DFT results

Task: estimate the r²SCAN+rVV10 result for Cr3Au5 in Cmmm (at 6 GPa) (remark: not the ground state).
Answer: density of electronic states g(E) within roughly 0.2 eV on either side of the Fermi level 0.495 states/eV per atom, degree of spin polarisation around EF 35.42 % and maximum atom-resolved spin moment 3.915 μB

Q: What does vdW-DF3-opt1 give for Sc5Ag4In intermetallic in P4/mmm (+2.25% biaxial strain in the (001) plane)?
A: The density of electronic states g(E) within roughly 0.2 eV on either side of the Fermi level is 0.890 states/eV per atom, the total energy per atom referenced to zero strain is 5.969 meV atom⁻¹ and the ⟨σ∥⟩ (tension positive) is 2.188 GPa.

Task: estimate the MS-PBEl result for Al4 B1 N4 Sb1 in R3m (at 1 GPa).
Answer: density of electronic states g(E) within roughly 0.2 eV on either side of the Fermi level 0.104 states/eV per atom

Task: estimate the GGA-PBEsol result for GdMnRuSi2 in I-4m2 (on the lattice of GdMnRuGe2).
Answer: density of electronic states g(E) within roughly 0.2 eV on either side of the Fermi level 0.369 states/eV per atom, degree of spin polarisation around EF -24.95 % and maximum atom-resolved spin moment 6.824 μB

Task: estimate the LDA (VWN) result for Co2NiAl intermetallic in Fm-3m.
Answer: density of electronic states g(E) within roughly 0.2 eV on either side of the Fermi level 1.082 states/eV per atom, ⟨vF⟩ 1.901 10⁵ m/s, degree of spin polarisation around EF -60.46 % and maximum atom-resolved spin moment 0.908 μB

Q: What does GGA-PBEsol give for Ir1 La1 O6 Sb1 in P312?
A: The density of electronic states g(E) within roughly 0.2 eV on either side of the Fermi level is 0.547 states/eV per atom, the degree of spin polarisation around EF is -76.81 % and the maximum atom-resolved spin moment is 0.619 μB.

Task: estimate the MN12-SX result for the lanthanum nickel copper silicide La2NiCuSi4 in Amm2.
Answer: density of electronic states g(E) within roughly 0.2 eV on either side of the Fermi level 0.207 states/eV per atom

Task: estimate the GGA-PBEsol result for Sr2CoBiO6 in I4/m.
Answer: density of electronic states g(E) within roughly 0.2 eV on either side of the Fermi level 0.589 states/eV per atom, degree of spin polarisation around EF -69.20 % and maximum atom-resolved spin moment 1.012 μB

Task: estimate the GFN1-xTB (tight binding) result for C3 Ge2 Si4 Sn1 in Imm2 (+1% biaxial strain in the (100) plane).
Answer: density of electronic states g(E) within roughly 0.2 eV on either side of the Fermi level 0.154 states/eV per atom, total energy per atom referenced to zero strain 1.417 meV atom⁻¹ and ⟨σ∥⟩ (tension positive) 1.335 GPa

Q: What does revTPSS give for C5 Si2 Ta1 Ti2 in P3m1?
A: The density of electronic states g(E) within roughly 0.2 eV on either side of the Fermi level is 0.368 states/eV per atom.

Task: estimate the GGA-PBEsol result for Au3Zn intermetallic in Immm (on the lattice of Au3Al).
Answer: density of electronic states g(E) within roughly 0.2 eV on either side of the Fermi level 0.269 states/eV per atom and ⟨vF⟩ 10.70 10⁵ m/s

Q: What does OFR2 give for the cobalt silicide Co3Si in Cmcm?
A: The density of electronic states g(E) within roughly 0.2 eV on either side of the Fermi level is 0.505 states/eV per atom, the degree of spin polarisation around EF is -8.75 % and the maximum atom-resolved spin moment is 1.695 μB.

Q: What does AM05 give for the potassium hafnium chloride KHfCl3 in P63/mmc (remark: doubtful)?
A: The density of electronic states g(E) within roughly 0.2 eV on either side of the Fermi level is 0.351 states/eV per atom.

Q: What does r²SCAN give for NiIrCu6 intermetallic in P4/mmm (+2% biaxial strain in the (001) plane)?
A: The density of electronic states g(E) within roughly 0.2 eV on either side of the Fermi level is 0.619 states/eV per atom, the total energy per atom referenced to zero strain is 1.511 meV atom⁻¹ and the ⟨σ∥⟩ (tension positive) is 0.655 GPa.

Task: estimate the HSE result for the hafnium zirconium oxide Hf2ZrO in Cc (+1% biaxial strain in the (001) plane).
Answer: density of electronic states g(E) within roughly 0.2 eV on either side of the Fermi level 0.223 states/eV per atom, total energy per atom referenced to zero strain 3.248 meV atom⁻¹ and ⟨σ∥⟩ (tension positive) 2.922 GPa

Q: What does DFT-LDA give for the cobalt arsenide Co3As in Pm-3n?
A: The density of electronic states g(E) within roughly 0.2 eV on either side of the Fermi level is 1.547 states/eV per atom, the degree of spin polarisation around EF is -75.04 % and the maximum atom-resolved spin moment is 1.369 μB.

Task: estimate the SCAN+rVV10 result for AgCu intermetallic in R-3m (+1.5% uniaxial strain along [0001], other dimensions held).
Answer: density of electronic states g(E) within roughly 0.2 eV on either side of the Fermi level 0.273 states/eV per atom, ⟨vF⟩ 12.80 10⁵ m/s, total energy per atom referenced to zero strain 1.932 meV atom⁻¹ and uniaxial normal stress (compression negative) 3.924 GPa

Task: estimate the TM result for ZrHf4Co intermetallic in P4/mmm (on the lattice of ZrTi4Co).
Answer: density of electronic states g(E) within roughly 0.2 eV on either side of the Fermi level 0.872 states/eV per atom

Q: What does r²SCAN give for the chromium titanium niobium nitride CrTi2NbN4 in I-4m2?
A: The density of electronic states g(E) within roughly 0.2 eV on either side of the Fermi level is 0.395 states/eV per atom, the degree of spin polarisation around EF is 9.84 % and the maximum atom-resolved spin moment is 2.861 μB.

Task: estimate the r²SCAN+rVV10 result for the manganese telluride MnTe2 in R-3m (-2.4% biaxial strain in the (0001) plane).
Answer: density of electronic states g(E) within roughly 0.2 eV on either side of the Fermi level 0.420 states/eV per atom, degree of spin polarisation around EF 66.54 %, maximum atom-resolved spin moment 3.615 μB, total energy per atom referenced to zero strain 7.098 meV atom⁻¹ and ⟨σ∥⟩ (tension positive) -1.696 GPa
As measured, unstrained MnTe2 (Pa-3) has an ordered moment of 4.28 μB (for Mn, 4 K, neutron diffraction).

Task: estimate the rSCAN result for CaMg in Pm-3m.
Answer: density of electronic states g(E) within roughly 0.2 eV on either side of the Fermi level 0.849 states/eV per atom and ⟨vF⟩ 6.140 10⁵ m/s

Task: estimate the r²SCAN result for Pd3Pt2Ni3 intermetallic in R3m (at 16 GPa).
Answer: density of electronic states g(E) within roughly 0.2 eV on either side of the Fermi level 0.624 states/eV per atom, degree of spin polarisation around EF -35.64 % and maximum atom-resolved spin moment 1.024 μB

Task: estimate the LAK result for Hf2Rh2Zn intermetallic in Immm (on the lattice of Hf2Co2Zn).
Answer: density of electronic states g(E) within roughly 0.2 eV on either side of the Fermi level 0.680 states/eV per atom

Q: What does GGA-PBEsol give for the zinc nitride Zn3N2 in Fmmm (-2.4% uniaxial strain along [001]) (remark: doubtful: it relaxed to a cell whose proportions differ from the given one's by over 8%)?
A: The density of electronic states g(E) within roughly 0.2 eV on either side of the Fermi level is 0.076 states/eV per atom, the total energy per atom referenced to zero strain is 5.993 meV atom⁻¹ and the uniaxial normal stress (compression negative) is -7.087 GPa.